Ho-Pt compound HoPt₃ [Pm3̄m, No. 221] / PET-OMat (a learned potential that was trained on PBE), at its own relaxed structure and not DFT's / mean atomic volume: 17.3 Å³ per atom; vs lab value: volume 16.71 Å³/atom (diffraction)
delafossite CuCrO₂ / PBEsol, at 300 K with vibrations, on the crystal relaxed again in that / mean atomic volume: 10.6 Å³ per atom; vs lab value: volume 10.91 Å³/atom (diffraction)
tetragonal PbTiO3 [P4mm] / r²SCAN / mean atomic volume: 13.4 Å³ per atom; vs lab value: volume 12.66 Å³/atom (90 K, diffraction)
rock-salt NbC [Fm-3m] / vdW-DF3-opt2 / mean atomic volume: 11.2 Å³ per atom; vs lab value: volume 11.16 Å³/atom (diffraction)
NaBa₄Sb₃O₁₂ [Im3̄m, No. 229] / RPBE / mean atomic volume: 15.3 Å³ per atom; vs lab value: volume 14.18 Å³/atom (298 K, diffraction)
chalcopyrite LiGaTe₂ [I4̄2d, No. 122] / r²SCAN+rVV10 / mean atomic volume: 29.5 Å³ per atom
chromium phosphide (CrP₄) [C2/c, No. 15] / SCAN / mean atomic volume: 15.9 Å³ per atom
Ag₂MoI₄O₁₄ [C2/c, No. 15] / PBE+U / mean atomic volume: 15.7 Å³ per atom; vs lab value: volume 14.80 Å³/atom (293 K, diffraction)
α-Tl / vdW-DF3-opt2 / mean atomic volume: 29.8 Å³ per atom; vs lab value: volume 28.57 Å³/atom (297 K, diffraction)
CoS2 [Pa-3] / PBEsol / mean atomic volume: 13.1 Å³ per atom; vs lab value: volume 14.16 Å³/atom (295 K, diffraction)
TeCl4 [C2/c] / r²SCAN / mean atomic volume: 32.0 Å³ per atom; vs lab value: volume 29.59 Å³/atom (173 K, diffraction)
lawrencite (FeCl₂) / LDA / mean atomic volume: 18.7 Å³ per atom; vs lab value: volume 21.91 Å³/atom (diffraction)
Sr2InNbO6 [P21/c] / PBE0 / mean atomic volume: 13.3 Å³ per atom; vs lab value: volume 13.36 Å³/atom (diffraction)
LiBaF3 [Pm-3m] / PBE+D3 / mean atomic volume: 12.8 Å³ per atom
cubic perovskite CsPbCl₃ / r²SCAN / mean atomic volume: 36.5 Å³ per atom; vs lab value: volume 35.22 Å³/atom (diffraction)
CuSe₃Br [Pmna, No. 53] / OFR2 / mean atomic volume: 25.0 Å³ per atom; vs lab value: volume 24.80 Å³/atom (diffraction)